First-principles data

Task: estimate the r²SCAN result for B2 IrAl (Pm-3m) (at 2.5 GPa).
Answer: calculated energy band gap 0.00 eV

Q: What does MACE-MPA-0 (machine-learned potential) give for LaYAl2O6 (P4/mmm)?
A: The second-order elastic constant C$_{44}$ is 136.0 GPa.

Q: What does r²SCAN give for a two-dimensional (2D) nanosheet of HfSnS$_3$Se (remark: doubtful: it includes the strain energy of another functional's geometry)?
A: The formation energy is -1.06 eV/atom.

Task: estimate the PBE result for SrCaTi$_2$O$_6$ (Cmcm) ((001)-plane biaxial strain: +2%).
Answer: V/N 12.2 Å3/atom

Q: What does PBE+D3(BJ) give for WNb$_3$S$_7$Se (P3m1) (P = 3 GPa)?
A: The relative change in volume ΔV/V$_0$ is -4.995 %.

In the lab, RuSe2 (Pa-3) shows an optical gap of 1.0 eV (pyrite, polycrystal).
Q: What does HSE03 give for pyrite-type ruthenium diselenide?
A: The calculated energy band gap is 0.87 eV.

Q: What does GFN1-xTB (tight binding) give for ordered Si$_{0.5}$Ge$_{0.5}$ (R3m) ((11$\bar{2}$0)-plane biaxial strain: +1%) (remark: doubtful: the gap is so narrow that the bands may be inverted)?
A: The effective mass of electrons is 0.31 m_0.

Experiment gives ScNbO4 (monoclinic wolframite-type, P2/c) a band gap of 4.8 eV (powder, UV-vis diffuse reflectance).
Task: estimate the GW (G₀W₀@PBE) result for ScNbO4 (P-4m2).
Answer: calculated minimum vertical band gap 3.315 eV

Task: estimate the r²SCAN result for Mg$_2$SnSiN$_4$ (C2) (P = 12 GPa).
Answer: maximum first-shell bond length around magnesium 2.056 Å and relative change in volume ΔV/V$_0$ -6.375 %

In experiments on AlAs (sphalerite, F-43m), the electronic permittivity is 8.16 (extrapolated to high frequency).
Task: estimate the LDA result for wurtzite aluminum arsenide (P6$_3$mc).
Answer: softest optical mode frequency at q = 0 (negative if unstable) 67.86 cm-1 and direction-averaged optical dielectric constant 9.471

Q: What does rev-vdW-DF2 give for hexagonal NbWTe4 (P-6m2, No. 187) (+0.5% [1-100] uniaxial strain)?
A: The density of states N(E) averaged over approximately E$_F$ ± 0.2 eV is 0.583 states/eV per atom, the strain energy E$_s$ is 0.154 meV per atom and the stress along the uniaxial loading direction (positive for tension) is 0.504 GPa.

Q: What does PBE give for Hf6TaCr3B8 (P6/mmm)?
A: The unit-cell parameter a is 8.653 Å and the c-axis length is 3.344 Å.

Q: What does PBE give for MgMnSe$_2$ (P$\bar{4}$m2)?
A: The ρ is 3.821 g/cc, the average nearest-neighbor distance is 2.543 Å, the unit-cell parameter a is 4.176 Å, the c-axis length is 5.910 Å and the average Se-site bond length (4 nearest neighbors) is 2.558 Å.

Task: estimate the PBE result for BaH2Cu3V2O10 (C2/m).
Answer: density of states N(E) averaged over approximately E$_F$ ± 0.4 eV 0.380 states/eV per atom

Task: estimate the PBE+U result for LiMg$_6$MnO$_8$ (P4/mmm).
Answer: V/N 9.6 Å3/atom

Q: What does r²SCAN give for ordered Hf$_{0.5}$Ti$_{0.5}$Si (Pmc2$_1$) (-2.4% [100] uniaxial strain)?
A: The density of states N(E) averaged over approximately E$_F$ ± 0.2 eV is 0.270 states/eV per atom.

Q: What does PBEsol give for Pt$_3$PdGe$_2$Si$_2$ (Pm) (-0.8% [100] uniaxial strain)?
A: The density of states N(E) averaged over approximately E$_F$ ± 0.2 eV is 0.245 states/eV per atom, the strain energy E$_s$ is 0.494 meV per atom and the stress along the uniaxial loading direction (positive for tension) is -1.326 GPa.

Q: What does r²SCAN give for tetragonal Pb2HfNbO6 (P4/mmm, No. 123) (at 5 GPa)?
A: The V/N is 13.4 Å3/atom.

Q: What does WC give for AgAl$_3$ (Pm$\bar{3}$m)?
A: The V/N is 16.6 Å3/atom.

Task: estimate the r²SCAN result for In$_7$AlP$_7$As (Pm).
Answer: V/N 25.3 Å3/atom

When unstrained BN (phase not stated) is measured, the band gap is 6.4 eV (300 K, indirect).
Q: What does PW91 give for w-BN (P63mc) (+1% biaxial strain in the (11-20) plane)?
A: The calculated energy band gap is 5.28 eV.

Measurements on GaS (P63/mmc) find a volume of 21.57 Å³/atom (diffraction).
Q: What does rev-vdW-DF2 give for beta-gallium(II) sulfide (P6$_3$/mmc)?
A: The V/N is 21.8 Å3/atom.

Task: estimate the LDA result for TaSnS4 (P-3m1).
Answer: density of states N(E) averaged over approximately E$_F$ ± 0.2 eV 0.318 states/eV per atom

Q: What does MACE-MPA-0 (machine-learned potential) give for TaSnS$_3$Se (P3m1) (remark: doubtful: it includes the strain energy of another functional's geometry)?
A: The formation energy is -0.48 eV/atom.